Formula & Symmetry & Case & measured & Theory & Result \\
\hline
GaVO4 & F-43m & - & - & LAK & atomic volume 23 Å³ per atom \\
aluminum antimonide & P6_3/mmc & - & AlSb (F-43m): volume = 28.86 Å³/atom (diffraction) & LDA & atomic volume 22 Å³ per atom \\
AgAlSSe & Pm & - & - & HSE06+D3(BJ) & CBM effective mass 0.28 mₑ \\
Y2HfTi3Ir4 & C222 & uniaxial strain ∥ [100]: +1.6% & - & r²SCAN & cell length a 6.153 Å; b 10.71 Å; lattice constant c 6.046 Å; crystallographic density Dx 10.57 g/cc; nearest-neighbor distance averaged over all atoms 2.683 Å; shortest Hf nearest-neighbour distance 2.618 Å \\